## TlTaF$_{6}$ (R-3)
r2SCAN, of the electrons alone, at long wavelengths results
refractive index: 1.589
birefringence: 0.029

## NaLi(NO3)2 (R-3)
r2SCAN, of the electrons alone, at long wavelengths results
refractive index: 1.542
birefringence: 0.244

## CsCaTaO4 (I-4)
r2SCAN, of the electrons alone, at long wavelengths results
refractive index: 1.548
birefringence: 0.001

## perovskite BaZrS3 (Pnma)
r2SCAN, of the electrons alone, at long wavelengths results
refractive index: 2.869
birefringence: 0.022

## titanyl fluoride (P4/mmm)
r2SCAN, of the electrons alone, at long wavelengths results
refractive index: 2.033
birefringence: 0.938

## Ca2TiO4 (P21/c)
r2SCAN, of the electrons alone, at long wavelengths results
refractive index: 2.137
birefringence: 0.055

## InTiTaO$_{6}$ (P4$_{2}$nm)
r2SCAN, of the electrons alone, at long wavelengths results
refractive index: 2.331
birefringence: 0.084

## C2HN3 (Cmc21)
r2SCAN, of the electrons alone, at long wavelengths results
refractive index: 2.133
birefringence: 0.065

## K2NaLi(SO4)2 (P3)
r2SCAN, of the electrons alone, at long wavelengths results
refractive index: 1.529
birefringence: 0.009

## β-BaCu$_{2}$S$_{2}$
r2SCAN, of the electrons alone, at long wavelengths results
refractive index: 2.891
birefringence: 0.110

## Na$_{3}$Al(PO$_{4}$)$_{2}$ (R3)
PBEsol, of the electrons alone, at long wavelengths results
refractive index: 1.616
birefringence: 0.011

## NaBiTi2O6 (Pc)
r2SCAN, of the electrons alone, at long wavelengths results
refractive index: 2.415
birefringence: 0.142
lab value: Na0.5Bi0.5TiO3 (alloy, R3c): refractive index 2.346 (film, at 2066 nm, ellipsometry)

## LiAl(SO4)2 (C2/m)
r2SCAN, of the electrons alone, at long wavelengths results
refractive index: 1.584
birefringence: 0.029

## Cs$_{2}$HfO$_{3}$ (Cmcm)
r2SCAN, of the electrons alone, at long wavelengths results
refractive index: 1.810
birefringence: 0.054

## Na$_{2}$LiBe$_{2}$F$_{7}$ (P-42$_{1}$m)
r2SCAN, of the electrons alone, at long wavelengths results
refractive index: 1.334
birefringence: 0.003

## Ba$_{2}$CeTiO$_{6}$ (C2/m)
r2SCAN, of the electrons alone, at long wavelengths results
refractive index: 2.317
birefringence: 0.004

## GaBr$_{2}$O$_{4}$(ClO$_{2}$) (P2$_{1}$)
r2SCAN, of the electrons alone, at long wavelengths results
refractive index: 1.772
birefringence: 0.139

## CaAgSb (Pnma)
r2SCAN, of the electrons alone, at long wavelengths results
refractive index: 3.720
birefringence: 0.195

## Bi13O20 (R3)
r2SCAN, of the electrons alone, at long wavelengths results
refractive index: 2.461
birefringence: 0.006

## NaAsS$_{2}$ (C2/c)
r2SCAN, of the electrons alone results
refractive index: 2.545

## rutile germanium(IV) oxide
r2SCAN, of the electrons alone, at long wavelengths results
refractive index: 2.002
birefringence: 0.081
lab value: refractive index 2.05 (tetragonal, rutile); GeO2 (hexagonal, P3121): size of the birefringence 0.04

## CdZn(SCN)4 (P-1)
r2SCAN, of the electrons alone, at long wavelengths results
refractive index: 1.861
birefringence: 0.431

## Ra2SrHf3O9 (P21/c)
r2SCAN, of the electrons alone, at long wavelengths results
refractive index: 2.075
birefringence: 0.007

## Ba2Sr2As2O (I4/mmm)
r2SCAN, of the electrons alone, at long wavelengths results
refractive index: 2.677
birefringence: 0.173

## NaScTe2 (I41/amd)
r2SCAN, of the electrons alone, at long wavelengths results
refractive index: 3.020
birefringence: 0.092

## Ag4Hf3S8 (P4332)
r2SCAN, of the electrons alone, at long wavelengths results
refractive index: 2.848
birefringence: 0.000

## MgZn(SeCN)4 (P-1)
r2SCAN, of the electrons alone, at long wavelengths results
refractive index: 1.881
birefringence: 0.362

## Cs$_{2}$Li$_{2}$HfTe$_{4}$ (C2/m)
r2SCAN, of the electrons alone results
refractive index: 2.536
birefringence: 0.566

## AlNb$_{2}$O$_{2}$(PO$_{4}$)$_{3}$ (P1)
r2SCAN, of the electrons alone, at long wavelengths results
refractive index: 1.605
birefringence: 0.013

## CaPO$_{3}$ (C2/m)
r2SCAN, of the electrons alone, at long wavelengths results
refractive index: 1.704
birefringence: 0.048

## Cs$_{3}$LuGe$_{3}$O$_{9}$ (Cmcm)
r2SCAN, of the electrons alone, at long wavelengths results
refractive index: 1.714
birefringence: 0.046

## Sc$_{8}$O$_{11}$ (P-1)
r2SCAN, of the electrons alone, at long wavelengths results
refractive index: 2.424
birefringence: 0.253